First-principles data

At the PET-OMat-S (machine-learned potential) level, W<sub>2</sub>Ta in Cmmm (remark: without LO-TO splitting) shows a highest optical phonon frequency at Γ of 201 cm⁻¹.

At the DFT-PBEsol level, MgPbC<sub>4</sub>N<sub>4</sub>S<sub>4</sub> in I-4 (remark: without LO-TO splitting) shows a highest optical phonon frequency at Γ of 2144 cm⁻¹.

At the DFT-PBEsol level, YHfCu4 in P4/mmm (remark: without LO-TO splitting) shows a highest optical phonon frequency at Γ of 205 cm⁻¹.

According to r²SCAN+D3(BJ), NaLiCuPS4 in I-4 (-1.6% biaxial strain in the (001) plane) (remark: without LO-TO splitting) has a highest optical phonon frequency at Γ of 534 cm⁻¹.

At the PET-OMAD-S (machine-learned potential) level, LuSc<sub>2</sub>InN<sub>4</sub> in I4/mmm (remark: without LO-TO splitting) shows a highest optical phonon frequency at Γ of 518 cm⁻¹.

At the DFT-PBEsol level, CeCuGe in P6<sub>3</sub>/mmc (remark: without LO-TO splitting) shows a highest optical phonon frequency at Γ of 236 cm⁻¹.

At the DFT-r2SCAN level, HfTi<sub>2</sub>N<sub>2</sub> in Immm (at a pressure of 10 GPa) (remark: without LO-TO splitting) shows a highest optical phonon frequency at Γ of 649 cm⁻¹.

According to GFN1-xTB (tight binding), Pb<sub>2</sub>SeTe in P4/nmm (+2.4% equibiaxial strain in (001), other strain components zero) (remark: without LO-TO splitting) has a highest optical phonon frequency at Γ of 172 cm⁻¹.

According to DFT-r2SCAN, rhombohedral Bi in R-3m (+1.6% biaxial strain in the (11-20) plane, other dimensions held) (remark: without LO-TO splitting) has a highest optical phonon frequency at Γ of 114 cm⁻¹. As measured, unstrained Bi (rhombohedral, R-3m) has a highest zone-centre phonon of 90 cm⁻¹ (single crystal, 300 K, Raman scattering).

According to SevenNet-l3i5 (machine-learned potential), cubic boron nitride ([110], [001] shear strain component = +1.5%) (remark: without LO-TO splitting) has a highest optical phonon frequency at Γ of 820 cm⁻¹. When unstrained BN (zinc blende, F-43m) is measured, the highest zone-centre phonon is 1055 cm⁻¹ (UV Raman).

According to DFT-HSE06, Ir<sub>2</sub>Ni in P-3m1 (uniaxial strain ∥ [11-20]: -1%) (remark: without LO-TO splitting) has a highest optical phonon frequency at Γ of 262 cm⁻¹.

According to DFT-r2SCAN, Cd<sub>4</sub>MgSe<sub>2</sub>Te<sub>3</sub> in Imm2 (remark: without LO-TO splitting) has a highest optical phonon frequency at Γ of 281 cm⁻¹.

At the DFT-r2SCAN level, Ca<sub>6</sub>ZrSe<sub>2</sub>S<sub>6</sub> in Fm-3m (remark: without LO-TO splitting) shows a highest optical phonon frequency at Γ of 300 cm⁻¹.

At the r²SCAN+rVV10 level, Ag2WSe4 in I-42m (remark: without LO-TO splitting) shows a highest optical phonon frequency at Γ of 288 cm⁻¹.

At the MACE-MPA-0 (machine-learned potential) level, IrPdCuAl in F-43m (uniaxial strain ∥ [110]: -0.5%) (remark: without LO-TO splitting) shows a highest optical phonon frequency at Γ of 261 cm⁻¹.

At the HISS level, HgZn<sub>2</sub>SeTe<sub>2</sub> in Imm2 (uniaxial strain ∥ [010]: +1%) (remark: without LO-TO splitting) shows a highest optical phonon frequency at Γ of 200 cm⁻¹.

At the DFT-r2SCAN level, Li<sub>2</sub>CsCl<sub>3</sub> in Immm (cell parameters taken from Li<sub>2</sub>TlCl<sub>3</sub>) (remark: without LO-TO splitting) shows a highest optical phonon frequency at Γ of 379 cm⁻¹.

At the DFT-PBEsol level, Zr<sub>6</sub>WPt in I4/mmm (-2.4% [110] uniaxial strain, lateral dimensions fixed) (remark: without LO-TO splitting) shows a highest optical phonon frequency at Γ of 205 cm⁻¹.

At the DFT-PBEsol level, AuSbO<sub>4</sub> in C2/c (remark: without LO-TO splitting) shows a highest optical phonon frequency at Γ of 689 cm⁻¹.

At the DFT-r2SCAN level, CaTiF<sub>6</sub> (calcium hexafluorotitanate) in Fm-3m (uniaxial strain ∥ [110]: +1%) (remark: without LO-TO splitting) shows a highest optical phonon frequency at Γ of 653 cm⁻¹.

According to MACE-MPA-0 (machine-learned potential), Mg<sub>4</sub>Au<sub>4</sub>GaSn<sub>3</sub> in P-43m (remark: without LO-TO splitting) has a highest optical phonon frequency at Γ of 209 cm⁻¹.

According to DFT-r2SCAN, Ge<sub>2</sub>N<sub>2</sub>O in Cmc2<sub>1</sub> (uniaxial strain ∥ [010]: +2%) (remark: without LO-TO splitting) has a highest optical phonon frequency at Γ of 913 cm⁻¹.

According to DFT-PBEsol, Al<sub>3</sub>As<sub>2</sub>Sb in Imm2 (+3% (010) biaxial strain) (remark: without LO-TO splitting) has a highest optical phonon frequency at Γ of 336 cm⁻¹.

According to DFT-HSE06, Zr2In in I4/mmm (remark: without LO-TO splitting) has a highest optical phonon frequency at Γ of 171 cm⁻¹.

According to DFT-r2SCAN, Bi2OSe2 in Cmc21 (remark: without LO-TO splitting) has a highest optical phonon frequency at Γ of 474 cm⁻¹.

At the DFT-PBEsol level, MgZnCdSe<sub>3</sub> in P1 (remark: without LO-TO splitting) shows a highest optical phonon frequency at Γ of 288 cm⁻¹.

According to DFT-r2SCAN, HgBe<sub>3</sub>S<sub>3</sub>Se in R3m (+2% [11-20] uniaxial strain, lateral dimensions fixed) (remark: without LO-TO splitting) has a highest optical phonon frequency at Γ of 639 cm⁻¹.

According to PET-OMat-S (machine-learned potential), CdSnAsSb in R3m (uniaxial strain ∥ [0001]: +3%) (remark: without LO-TO splitting) has a highest optical phonon frequency at Γ of 203 cm⁻¹.

At the DFT-r2SCAN level, AsTe<sub>3</sub> in Pmmm (cell parameters taken from SbTe<sub>3</sub>) (remark: without LO-TO splitting) shows a highest optical phonon frequency at Γ of 144 cm⁻¹.

At the rVV10 level, GeS (germanium monosulfide) in Cmcm (remark: without LO-TO splitting) shows a highest optical phonon frequency at Γ of 392 cm⁻¹.

At the r²SCAN+D3(BJ)-ATM level, monoclinic CaSi<sub>2</sub>O<sub>5</sub> (remark: without LO-TO splitting) shows a highest optical phonon frequency at Γ of 1032 cm⁻¹.

At the DFT-r2SCAN level, MgZn<sub>7</sub>O<sub>8</sub> in P3m1 (remark: without LO-TO splitting) shows a highest optical phonon frequency at Γ of 557 cm⁻¹.